{"compound": "Pb3O4", "space_group": "Pbam", "system": "+1.5% uniaxial strain along [010]", "method": "DFT-PBEsol", "lowest zone-center optical phonon frequency (negative if imaginary) [1/cm]": 29.83, "direction-averaged optical dielectric constant": 6.856, "orientationally averaged refractive index in the long-wavelength limit": 2.618, "observed": "unstrained Pb3O4 (P42/mbc): refractive index = 2.42 (at 589 nm)"}
{"compound": "PbSi7C8", "space_group": "F-43m, #216", "method": "DFT (r2SCAN)", "ΔHf [eV atom⁻¹]": -0.03}
{"compound": "intermetallic Ni5Li", "space_group": "P4/mmm, #123", "method": "DFT (r2SCAN)", "ΔHf [eV atom⁻¹]": 0.05}
{"compound": "intermetallic YTiIrZn", "space_group": "F-43m, #216", "method": "hybrid DFT (HSE06)", "ΔHf [eV atom⁻¹]": -0.46}
{"compound": "Al3Ga2InAs4Sb2", "space_group": "Cm, #8", "method": "MACE-MPA-0 (machine-learned potential)", "ΔHf [eV atom⁻¹]": -0.29}
{"compound": "Hf2V3Co", "space_group": "R-3m", "system": "+1% uniaxial strain along [11-20]", "method": "SevenNet-0 (machine-learned potential)", "energy relative to the unstrained structure [meV/atom]": 0.320, "tension-positive uniaxial stress [GPa]": 0.639}
{"compound": "ordered Mg0.25Cd0.5Hg0.25Se", "space_group": "I-42m, #121", "method": "PET-OMAD-S (machine-learned potential)", "ΔHf [eV atom⁻¹]": -0.63}
{"compound": "cesium lead selenide (CsPbSe3)", "space_group": "P-1, #2", "method": "DFT (r2SCAN)", "density ρ [g cm⁻³]": 4.955, "average distance from each atom to its closest neighbor [Å]": 2.774, "lattice parameter a [Å]": 7.324, "b [Å]": 7.748, "unit cell dimension c [Å]": 8.325, "average Pb-site bond length (5 nearest neighbors) [Å]": 3.040}
{"compound": "intermetallic ZrFe3Co2", "space_group": "Imm2, #44", "method": "DFT-PBEsol", "total magnetic moment per atom [Bohr magnetons per atom]": 1.46}
{"compound": "gamma-WO3", "system": "+2% uniaxial strain along [010]", "method": "r2SCAN0+SOC", "remark": "doubtful: the cells may differ in a second way, such as a distortion that only some of them made, so their differences needn't come from the stated change", "calculated band gap Eg [eV]": 3.96, "observed": "unstrained WO3 (monoclinic, P21/c): band gap = 2.8 eV"}
{"compound": "GaAsS4", "space_group": "I-4, #82", "system": "on the lattice of AlAsS4", "method": "DFT (r2SCAN)", "remark": "doubtful: two programs disagree under PBEsol", "average Ga-site bond length (4 nearest neighbors) [Å]": 2.288}
{"compound": "ordered AlP0.25As0.5Sb0.25", "space_group": "R3m, #160", "system": "at 6 GPa", "method": "DFT-PBEsol", "remark": "without LO-TO splitting", "top zone-centre optical mode [1/cm]": 456}
{"compound": "B2PAs", "space_group": "P-4m2", "method": "DFT (r2SCAN)", "volume [Å³ per atom]": 12.6}
{"compound": "AlGa3O4F4", "space_group": "P-6m2", "method": "DFT-PBEsol", "low-frequency dielectric constant": 11.0}
{"compound": "scandium silver oxide (ScAgO)", "space_group": "P4/nmm, #129", "system": "on the lattice of LuAgO", "method": "DFT-PBEsol", "density of states N(E) averaged over approximately EF ± 0.2 eV [states/eV per atom]": 0.302}
{"compound": "Y6SnGeC2", "space_group": "Fm-3m", "method": "MACE-MPA-0 (machine-learned potential)", "lowest zone-center optical phonon frequency (negative if imaginary) [1/cm]": -29.67}
{"compound": "BaZn2P2", "space_group": "I4/mmm", "method": "DFT (r2SCAN)", "volume [Å³ per atom]": 21.3, "observed": "volume = 21.37 Å³/atom (diffraction)"}
{"compound": "AlAgSTe", "space_group": "I2_12_12_1, #24", "method": "DFT (r2SCAN)", "ΔHf [eV atom⁻¹]": -0.64}
{"compound": "Mn2GaBi3", "space_group": "P-4m2", "method": "DFT-PBEsol", "total magnetic moment per atom [Bohr magnetons per atom]": 1.06}
{"compound": "magnesium tin telluride (Mg2SnTe3)", "space_group": "Immm, #71", "method": "DFT (LDA)", "arithmetic mean of the Voigt and Reuss shear moduli [GPa]": 28.47, "isotropic Young's modulus in the Voigt–Reuss–Hill (VRH) scheme [GPa]": 72.23, "VRH Poisson's ratio": 0.269, "polycrystalline longitudinal sound velocity [km s⁻¹]": 3.987, "aggregate shear-wave velocity VS [km s⁻¹]": 2.243, "Debye temperature ΘD from the average sound velocity [K]": 248.0}
{"compound": "strontium lanthanum palladium phosphide (SrLaPd2P2)", "space_group": "P-3m1, #164", "method": "DFT-PBEsol", "density of states N(E) averaged over approximately EF ± 0.2 eV [states/eV per atom]": 0.239, "arithmetic mean of the Voigt and Reuss shear moduli [GPa]": 42.68, "isotropic Young's modulus in the Voigt–Reuss–Hill (VRH) scheme [GPa]": 111.3, "C11 [GPa]": 184.4, "C12 [GPa]": 99.08, "C13 [GPa]": 48.07}
{"compound": "intermetallic Mn2FeIn", "space_group": "F-43m, #216", "method": "MS-B86bl", "remark": "not the ground state; doubtful: it includes the strain energy of another functional's geometry", "ΔHf [eV atom⁻¹]": 0.24}
{"compound": "AlSe", "space_group": "P63/mmc", "method": "r2SCAN+D3(BJ)", "ΔHf [eV atom⁻¹]": -0.33}
{"compound": "bismuth tin oxide (Bi12SnO20)", "space_group": "I23, #197", "method": "HISS", "bulk modulus B0 [GPa]": 63}
{"compound": "sodium thorium antimonide (Na2ThSb2)", "space_group": "P-3m1, #164", "method": "DFT (r2SCAN)", "low-frequency dielectric constant": 20.7}
{"compound": "ordered Mg0.2Cd0.8Te", "space_group": "I-4m2, #119", "system": "-3% biaxial strain in the (001) plane, other dimensions held", "method": "DFT (r2SCAN)", "calculated minimum vertical band gap [eV]": 1.634}
{"compound": "Sc6YBiO12", "space_group": "R-3", "method": "DFT (r2SCAN)", "reciprocal of the direction-averaged inverse hole effective mass [m_e]": 2.009}
{"compound": "ordered Sr0.2Ca0.8O", "space_group": "C2/m, #12", "system": "+1.6% biaxial strain in the (001) plane", "method": "DFT (r2SCAN)", "maximum first-shell bond length around calcium [Å]": 2.479, "strain perpendicular to the (001) plane [%]": -0.880}
{"compound": "intermetallic TiPdAl", "space_group": "P6_3/mmc, #194", "method": "PET-OMAD-S (machine-learned potential)", "C44 [GPa]": 27.30, "VRH Poisson's ratio": 0.347, "polycrystalline longitudinal sound velocity [km s⁻¹]": 5.568, "aggregate shear-wave velocity VS [km s⁻¹]": 2.695, "Debye temperature ΘD from the average sound velocity [K]": 366.1}
{"compound": "indium gallium zinc oxide (InGaZnO4)", "space_group": "R3m, #160", "system": "-3% biaxial strain in the (11-20) plane, other dimensions held", "method": "DFT (r2SCAN)", "average distance from each atom to its closest neighbor [Å]": 1.940, "shortest In–X distance (X in the first shell) [Å]": 2.136, "maximum first-shell bond length around indium [Å]": 2.166}
{"compound": "copper gallium tungsten oxide (CuGaW2O6)", "space_group": "R3, #146", "method": "hybrid DFT (HSE06)", "volume [Å³ per atom]": 10.5}
{"compound": "SnZrCl6", "space_group": "R-3", "method": "hybrid DFT (HSE06)", "volume [Å³ per atom]": 29.3}